DFT results

| formula | symmetry | method | result | measured |
|---|---|---|---|---|
| Tl2LaAcS4 | P2/m | r2SCAN+rVV10 | 6s orbital population per Tl atom (occupied states) 1.9; normalized first moment of the occupied Tl 6s projected density of states about the VBM -4.16 eV; 6p orbital population per Tl atom (occupied states) 0.9; 5d orbital population per La atom (occupied states) 1.7; 4f orbital population per La atom (occupied states) 0.2; normalized first moment of the occupied La 4f projected density of states about the VBM -1.52 eV | - |
| Sn5Sb4Se | I4/mmm | r2SCAN+rVV10 | ε_2^inter(0.5 eV) 102; ε_2^inter(0.75 eV) 57; ε_2^inter(1 eV) 44; ε_2^inter(1.25 eV) 49; ε_2^inter(1.5 eV) 46; ε_2^inter(2 eV) 27 | - |
| K3NaOs2O8 | P-3m1 | r²SCAN | average osmium spin moment with its induced spin polarisation included 2 μB | - |
| VInSn4 | P4/mcc | r²SCAN | enthalpy of formation 0.06 eV/atom | - |
| PrMnGe | P4/nmm | r²SCAN | enthalpy of formation -0.68 eV/atom | - |
| C12H13CsO9 | P-1 | r2SCAN+rVV10 | electron effective mass along a direction 14° from [10−1] 4.8 m_0; electron effective mass along a direction 5° from [101] 24 m_0; effective mass of electrons (6° from the normal to the a–c plane) 28 m_0 | - |
| Zr4NiGa3 | Pmm2 | r²SCAN | 4p orbital population per Ga atom (occupied states) 2.5; E_F-referenced center of mass of the occupied Ga 4p partial DOS -2.33 eV | - |
| PdAg3Au2 | P6/mmm | r²SCAN | average Bader volume of Pd 16.5 Å³; average Bader volume of Ag 16.0 Å³; average Bader volume of Au 19.3 Å³ | - |
| La2O2(O2) | C2/m | r2SCAN shifted to the HSE06 gap | n (λ = 589 nm, E at 44° to c) 1.96; index of refraction for b-polarized light (589 nm) 1.96; refractive index at 589 nm in a direction 36° from the a axis 2.05 | - |
| Co3GaC | Pm-3m | r²SCAN | mean atomic volume 10.4 A^3/atom | - |
| HfZrZn | Fmmm | r²SCAN | bare Drude plasma energy 2.93 eV; minimum principal-axis bare plasma energy ħω_p,min 2.65 eV; lowest plasmon energy 16.45 eV; LSPR quality factor −ε′/ε″ (λ = 633 nm) 0.23; percentage of solar radiation absorbed by an opaque slab 38 %; visible transmittance T_vis at a film thickness of 10 nm 21 % | - |
| MgCdS2 | I-42d | r²SCAN | mean atomic volume 23.9 A^3/atom | - |
| La4PdAl | P21/m | r²SCAN | bare Drude plasma energy 2.51 eV; minimum principal-axis bare plasma energy ħω_p,min 2.32 eV; lowest plasmon energy 11.18 eV; LSPR quality factor −ε′/ε″ (λ = 633 nm) 0.42; percentage of solar radiation absorbed by an opaque slab 36 %; visible transmittance T_vis at a film thickness of 10 nm 23 % | - |
| strontium zinc oxide (SrZnO2) | I-42d | HSE06 | computed bandgap energy 3.57 eV | SrZnO2 (Pnma): band gap = 3.95 eV (nanostructure, optical absorption edge) |
| Li2Ni5O10 | C2/m | r2SCAN+U | DOS effective mass m_d* of the conduction band 3.7 m_0; CB effective density of states at room temperature 1.8e+20 cm⁻³; energy offset of the next same-spin conduction band 0.12 eV; ΔE from CBM to opposite-spin CBM 0.26 eV; hole mass 3.2 m_0; DOS effective mass m*_DOS (holes) 3.8 m_0 | - |
| Cr16SiC4 | C2/m | r²SCAN | D(E_F) 0.58 per eV per atom | - |
| Sc5CS4 | I4/m | r²SCAN | ρλ along the worst axis 14.6 ×10⁻¹⁶ Ω m² | - |
| TaRh6Pt5 | Cmmm | r²SCAN | enthalpy of formation -0.28 eV/atom | - |
| PuCm6O12 | R-3 | r²SCAN | Pu magnetic moment 2.90 μB; Cm local moment m_Cm 6.24 μB | - |
| BaPd2S4 | P21/m | r²SCAN | elastic tensor component C44 19.5 GPa; elastic tensor component C55 23.9 GPa; elastic tensor component C66 25.6 GPa; elastic tensor component C15 -10.3 GPa; elastic tensor component C25 -13.6 GPa; elastic tensor component C35 0.6 GPa | - |
| MgHfFe4 | F-43m | r²SCAN | principal EFG component V_zz at the Mg site 0.00 ×10²¹ V/m²; principal EFG component V_zz at the Hf site 0.00 ×10²¹ V/m²; principal EFG component V_zz at the Fe site -7.14 ×10²¹ V/m²; iron electric field gradient (EFG) asymmetry parameter 0.00 | - |
| WMoTeSe3 | P-6m2 | r2SCAN+rVV10 | bulk/shear modulus ratio 1.38; P-wave velocity V_P 3.41 km s⁻¹; shear-wave speed c_s 2.07 km s⁻¹; Debye velocity 2.29 km s⁻¹; characteristic Debye temperature Θ 244 K; minimum lattice thermal conductivity 0.54 W m-1 K-1 | - |
| NaTl2YBr6 | P21/c | r2SCAN+rVV10 | ΔE_hull 13 meV per atom; atomization energy per atom 3.52 eV/atom; density 5.17 g cm⁻³; ΔH_f (incl. SOC) -1.577 eV/atom | - |
| CaLaPd2In4 | Amm2 | r²SCAN | ε_2^inter(3 eV) 11; ε_2^inter(5 eV) 6.4 | - |